First-principles data

When rhombohedral magnesium monoxide (R-3m, no. 166) is calculated with PBE, the theoretical lowest direct band-gap energy E_dir is 3.910 eV. As measured, MgO (Fm-3m) has a band gap of 7.8 eV.

When monoclinic ordered InP0.6As0.4 (Cm, no. 8) (uniaxially strained by -1.5% along [001], zero transverse strain) is calculated with r2SCAN, the theoretical bandgap energy is 0.66 eV. In the lab, InP0.6As0.4 (alloy, F-43m) shows a band gap of 0.93 eV (film, 4 K, photoluminescence).

We ran rev-vdW-DF2 on Cd2SeS (P-4m2) and found that its C33 is 61.93 GPa, its C44 is 21.21 GPa, its ν_VRH is 0.372, its longitudinal wave speed c_L in a polycrystal is 3.747 km s⁻¹, its isotropic aggregate V_S is 1.694 km s⁻¹ and its Debye temperature from elastic wave velocities is 188.0 K.

We ran vdW-DF-cx on tetragonal ordered Hf0.5Zr0.5O2 (P-4m2, no. 115) and found that its theoretical bandgap energy is 4.25 eV.

We ran GFN1-xTB (tight binding) on rock-salt AgBr (Fm-3m) (-1% biaxial strain in the (111) plane) (remark: without LO-TO splitting) and found that its highest optical phonon frequency at Γ is 70 cm⁻¹. When unstrained AgBr (Fm-3m) is measured, the highest zone-centre phonon is 85 cm⁻¹ (25 K, far-infrared reflection).

We ran PBEsol on cubic perovskite lead metastannate (Pm-3m, no. 221) and found that its lowest q = 0 optical phonon frequency ν_opt (minus sign if imaginary) is -114.5 cm⁻¹, its mean electronic dielectric constant ε_∞ is 6.260, its n_∞ (orientational average) is 2.502 and its birefringence (n_e − n_o) is 0.000.

We ran RPBE on rhombohedral hafnium tantalum nitride (Hf2Ta3N5) (R-3m, no. 166) (using the Hf2W3N5 cell parameters) and found that its theoretical bandgap energy is 0.00 eV.

We ran PBEsol on cubic rubidium lithium tantalum oxide (RbLiTa2O6) (Fm-3m, no. 225) and found that its lattice constant a is 7.964 angstrom, its mass density is 7.235 g/cc, its mean nearest-neighbour (NN) spacing is 2.156 angstrom, its smallest first-neighbour distance of lithium is 2.816 angstrom and its longest center-to-vertex distance in the Li coordination polyhedron is 2.816 angstrom.